Calculated properties

Task: estimate the PET-MAD-S 1.6 (machine-learned potential) result for Tl₆NI₃ (space group Fm3̄m).
Answer: volume 41.6 Å³ per atom

Q: What does SevenNet-0 (machine-learned potential) give for CdCrSe2 (space group R3m) (+2% uniaxial strain along [11-20])?
A: The volume is 27.2 Å³ per atom.

Q: What does r2SCAN+rVV10 give for Ta₂V₃CN₄ (space group P3m1)?
A: The volume is 9.6 Å³ per atom.

Q: What does DFT (PBEsol) give for CaInGe (space group P-62m)?
A: The volume is 23.9 Å³ per atom.

Q: What does SevenNet-l3i5 (machine-learned potential) give for WMoSi₂C₄ (space group P3m1) (P3m1 chemical order, 20% hetero-pairs)?
A: The volume is 11.7 Å³ per atom.

Task: estimate the PET-OMat-S+D3(BJ) (machine-learned potential) result for HgCdTe2 (space group P-4m2).
Answer: volume 35.0 Å³ per atom

Q: What does PET-OMAD-S (machine-learned potential) give for BaSrHf₂O₆ (space group Fm3̄m)?
A: The volume is 14.0 Å³ per atom.

Q: What does DFT (PBE) give for tetragonal CsAuI₃ (space group I4/mmm)?
A: The volume is 44.8 Å³ per atom.
When it is measured, the volume is 41.49 Å³/atom (297 K, diffraction).

Task: estimate the DFT-LDA result for CdMnZnS3 (space group Imm2) (remark: not the ground state).
Answer: volume 21.1 Å³ per atom

Q: What does PET-OMat-S (machine-learned potential) give for Pb₂HfZrO₆ (space group I4mm) (biaxially strained by -1% in the (110) plane)?
A: The volume is 14.5 Å³ per atom.

Task: estimate the r2SCAN meta-GGA result for GaAlP2 (space group P3m1) (P3m1 order with 50% unlike pairs).
Answer: volume 20.6 Å³ per atom

Task: estimate the PET-MAD-S 1.6 (machine-learned potential) result for PtTi2 (space group Immm).
Answer: volume 16.6 Å³ per atom

Task: estimate the PET-MAD-S 1.6 (machine-learned potential) result for HfNiSi₂ (space group Pmm2) (P = 5 GPa).
Answer: volume 14.2 Å³ per atom

Task: estimate the MACE-MPA-0 (machine-learned potential) result for Pb2HfSnO6 (space group P4/mmm) (at 10 GPa).
Answer: volume 13.4 Å³ per atom

Task: estimate the MACE-MPA-0 (machine-learned potential) result for Ag₃NaCl₂Br₂ (space group R3̄m) (P = 1 GPa).
Answer: volume 23.2 Å³ per atom

Q: What does r2SCAN+D3(BJ) give for Mo₂Re₂SSe₇ (space group P3m1)?
A: The volume is 19.9 Å³ per atom.

Q: What does DFT (PBEsol) give for Sc₅Al₃N₈ (space group R3̄m)?
A: The volume is 10.1 Å³ per atom.

Q: What does MACE-MPA-0 (machine-learned potential) give for KGdIr2S6 (space group P4/mmm) (at 4 GPa)?
A: The volume is 19.7 Å³ per atom.

Q: What does DFT (PBE) give for WMoRu₆ (space group P6̄m2) (uniaxial [0001] strain of +2%)?
A: The volume is 14.4 Å³ per atom.

Q: What does MACE-MPA-0 (machine-learned potential) give for W₂Mo₃N₅ (space group P6̄m2) (uniaxial [0001] strain of +0.8%)?
A: The volume is 9.9 Å³ per atom.

Q: What does r2SCAN+rVV10 give for zirconium silicon telluride (ZrSiTe) (space group P4/nmm) (biaxially strained by +0.5% in the (100) plane)?
A: The volume is 22.9 Å³ per atom.
Measurements on unstrained ZrSiTe (P4/nmm) find a volume of 21.58 Å³/atom (diffraction).

Task: estimate the MACE-MPA-0+D3(BJ) (machine-learned potential) result for orthorhombic zinc silicon nitride (space group Pna2₁) (uniaxial [100] strain of -0.75%).
Answer: volume 10.4 Å³ per atom

Q: What does PET-OMat-S (machine-learned potential) give for RuMo3Si8 (space group Cmmm) (-2% uniaxial strain along [010])?
A: The volume is 15.2 Å³ per atom.

Task: estimate the PET-OMat-S (machine-learned potential) result for Ti₂W₃ (space group C2/m).
Answer: volume 16.2 Å³ per atom

Task: estimate the DFT (PBEsol) result for Sc3C2Cl (space group P-3m1).
Answer: volume 14.6 Å³ per atom

Task: estimate the DFT (PBEsol) result for Mg3Zn4S3Se4 (space group Imm2) (-1.5% biaxial strain in the (001) plane).
Answer: volume 22.2 Å³ per atom

Task: estimate the DFT (PBEsol) result for MgGeNBi (space group P3m1).
Answer: volume 21.5 Å³ per atom

Q: What does GFN1-xTB (tight binding) give for Sn (space group Pm-3m) (at 0.5 GPa)?
A: The volume is 24.2 Å³ per atom.
When Sn (I41/amd) at ambient pressure is measured, the volume is 27.05 Å³/atom (diffraction).

Q: What does MACE-MPA-0 (machine-learned potential) give for PtCu₄ (space group Immm) (biaxially strained by +1.6% in the (001) plane)?
A: The volume is 13.0 Å³ per atom.

Q: What does PET-MAD-S 1.6+D3(BJ) (machine-learned potential) give for MoSSe (space group P6₃mc)?
A: The volume is 19.1 Å³ per atom.

Task: estimate the PET-OMat-S (machine-learned potential) result for digold trioxide (Au₂O₃) (space group Fdd2) (P = 6 GPa).
Answer: volume 12.9 Å³ per atom
Measurements on Au2O3 (Fdd2) at ambient pressure find a volume of 12.95 Å³/atom (diffraction).

Task: estimate the SevenNet-0 (machine-learned potential) result for La2MoFeGe2 (space group P-4m2) (remark: doubtful: it relaxed to a cell whose proportions differ from the given one's by over 8%).
Answer: volume 22.3 Å³ per atom